| crystal | space group | lab value | method | result |
|---|---|---|---|---|
| antifluorite Li2Te | Fm-3m | formation enthalpy -85 kcal/mol, or -1.23 eV/atom (298 K) | HSE06, corrected for spin-orbit coupling | formation enthalpy -1.17 eV/atom |
| HgCl2 | #62 | volume 27.37 Å³/atom (diffraction) | r2SCAN+rVV10 | V/N 26.4 Å³/atom |
| cubic ZrC | - | shear modulus 178 GPa (B1, 300 K), Young's modulus 400 GPa (ceramic, typical value), Poisson's ratio 0.2, C11 472 GPa (cubic, single crystal, 298 K), C12 98.7 GPa (rock salt, single crystal) | vdW-DF-cx | polycrystalline shear modulus G 170 GPa; E_iso 410 GPa; Poisson's ratio (polycrystalline average) 0.208; c11 498 GPa; c12 102 GPa; c13 102 GPa |
| perovskite ErFeO3 | - | a = 5.582, b = 7.591, c = 5.263 Å (diffraction, on the paper's own axes) | r2SCANh | lattice parameter a 5.558 angstrom; lattice parameter b 7.550 angstrom; cell length c 5.211 angstrom |
| BiCu3S3 | #19 | a = 6.716, b = 7.723, c = 10.395 Å (diffraction, on the paper's own axes) | r2SCAN+D4 | lattice parameter a 6.631 angstrom; lattice parameter b 7.521 angstrom; cell length c 10.488 angstrom |
| Na2Mg(CO3)2 | R-3 | - | r2SCAN | calculated direct band gap 5.37 eV |
| topaz-OH (Al2SiO4(OH)2) | #62 | - | SCAN | formation enthalpy -2.65 eV/atom |
| zinc-blende InP | F-43m | shear modulus 34 GPa, Young's modulus 92 GPa (zincblende, single crystal, 300 K, any direction within (111) plane, derived from measured elastic constants, ultrasound velocity), Poisson's ratio 0.37 (zincblende, single crystal, 300 K, stress and strain within (111) plane, derived from measured elastic constants, ultrasound velocity), C11 101.1 GPa (298 K), C12 57.6 GPa (single crystal, 298 K) | SCAN | polycrystalline shear modulus G 35.2 GPa; E_iso 90.3 GPa; Poisson's ratio (polycrystalline average) 0.282; c11 98.9 GPa; c12 54.0 GPa; c13 54.0 GPa |
| marcasite-type RuP2 | Pnnm | - | HSEsol | calculated direct band gap 1.81 eV |
| Tl2Cu2SnS4 | #72 | - | PBE0 | calculated direct band gap 2.44 eV |
| B20 RuGe | P213 | - | r2SCAN+rVV10 | formation enthalpy -0.28 eV/atom |
| KInSe2 | #15 | volume 31.17 Å³/atom (diffraction) | BLYP | V/N 35.7 Å³/atom |
| Ba3NiTa2O9 | P-3m1 | volume 13.53 Å³/atom (diffraction) | PBE+U | V/N 13.9 Å³/atom |
| orthorhombic Mo2C | - | a = 4.731 Å (powder XRD, on the paper's own axes) | revPBE+D3 | lattice parameter a 4.686 angstrom; lattice parameter b 5.984 angstrom; cell length c 5.158 angstrom |
| NiWO4 | #13 | - | r2SCAN+rVV10 | energy required to separate the solid into free neutral atoms 6.15 eV/atom |
| CsGdZnTe3 | #63 | optical gap 2.13 eV (at an unstated temperature, by optical absorption, on a single crystal) | RPBE | calculated direct band gap 0.93 eV |